Computed values

monoclinic Al6WZr [#12] | SevenNet-l3i5 (machine-learned potential) (remark: without LO-TO splitting) | highest-frequency Γ mode without LO–TO splitting 328 cm⁻¹
2H-Se2W [#194], -1.2% (0001) biaxial strain | PBE+D3(BJ) (remark: without LO-TO splitting) | highest-frequency Γ mode without LO–TO splitting 309 cm⁻¹ [experimental value: unstrained Se2W (P63/mmc): highest zone-centre phonon 310 cm⁻¹ (resonant Raman scattering)]
hexagonal AlBN2 [#187] | DFT-LDA | theoretical minimum direct band gap 2.294 eV
MgCd3SSe3 [R3m], +5.4% shear strain between [1-100] and [11-20] | MACE-MPA-0 (machine-learned potential) | ΔE vs. the undeformed cell 4.403 meV atom⁻¹ | shear stress 0.921 GPa
monoclinic CdMnS2 [#12] | PET-OMat-S (machine-learned potential) | Hill-averaged shear modulus GH 20.20 GPa | Young's modulus (Voigt–Reuss–Hill average) 55.51 GPa | isotropic Poisson ratio (VRH) 0.374 | longitudinal sound speed in the polycrystalline material 4.487 km/s | vt (polycrystal) 2.014 km/s | elastic Debye temperature θD 252.2 K
α-quartz O2Si [#154] | DFT (PBEsol) | min. optical phonon freq. at Γ (imag. as negative) 121.6 cm⁻¹ | average ε∞ 2.481 | static refractive index n(0) averaged over directions 1.575 | extraordinary minus ordinary refractive index 0.010 [experimental value: electronic permittivity 2.4 (α-quartz), refractive index 1.555 (quartz, average index), size of the birefringence 0.009 (quartz, approximate value)]
orthorhombic Cl2HNaZn [#47] | DFT (PBE) | formation energy -0.9 eV per atom
orthorhombic Fe3LiO6Sr2 [#69] | PBE+U | maximum spin magnetic moment on a single atom 3.620 μ_B
Li2CuGaAs2 [R3m], at 10 GPa | PET-OMat-S (machine-learned potential) | atomic volume 15 Å3/atom
tetragonal CdFeO2 [#123] | DFT-LDA | net spin moment 0.8 μB per atom
trigonal Al2LuO6Y [#164], at 5 gigapascals | DFT (PBEsol) | atomic volume 11 Å3/atom
tetragonal AlLaO3 [#140], uniaxial [001] strain of +1% | PBE0@PBE | theoretical E_gap 5.8 eV [experimental value: unstrained AlLaO3 (R-3c): band gap 5.6 eV (single crystal, optical measurement)]